Mg1 S1 (P6_3mc, No. 186), (0001) plane strained biaxially by +2.4%, remaining dimensions unchanged by WC => computed direct gap Eg,dir 3.115 eV
Mo3 S4 Se2, two-dimensional structure by DFT (PBEsol) => computed direct gap Eg,dir 1.737 eV
As3 Ga4 P1 (Amm2, No. 38), (001) in-plane biaxial strain of +1.5% by PBE0@PBE => computed direct gap Eg,dir 1.990 eV [observed: As3 Ga4 P1 (alloy, F-43m): band gap 1.72 eV (film, photoluminescence)]
Ga1 In2 O6 Sc1 (R3, No. 146), (0001) plane strained biaxially by -3.6%, remaining dimensions unchanged by hybrid DFT (HSE06) => computed direct gap Eg,dir 4.449 eV
RuSi (P213), on the lattice of CoSi by DFT (PBEsol) => computed direct gap Eg,dir 0.259 eV
Cr2 K3 Na1 O8 (P-3m1, No. 164) by DFT-LDA => computed direct gap Eg,dir 2.982 eV
Bi1 Ga1 Ge1 Se4, two-dimensional structure, lattice parameters set to GeBiSbSe4 values by HSE06@PBE => computed direct gap Eg,dir 1.157 eV
Ag1 Te1 Tl1 (Pnma, No. 62) by hybrid DFT (HSE06) => computed direct gap Eg,dir 1.223 eV
Al1 Ga1 In1 P3 (P3m1, No. 156) by GW (G0W0 from PBE) => computed direct gap Eg,dir 1.943 eV
Cd2 S1 Se1 (P3m1, No. 156), (0001) in-plane biaxial strain of -1% by DFT (PBEsol) => computed direct gap Eg,dir 0.469 eV
Hf1 S1 Se1 (P2/m, No. 10), under uniaxial strain of -1% in the [001] direction by GW (G0W0 from LDA) => computed direct gap Eg,dir 1.173 eV
wurtzite GaP (P63mc), +1.6% uniaxial strain along [11-20] by GW (G0W0 from LDA) => computed direct gap Eg,dir 1.918 eV [observed: GaP (P63mc): band gap 2.19 eV (nanostructure, film, 10 K, photoluminescence excitation)]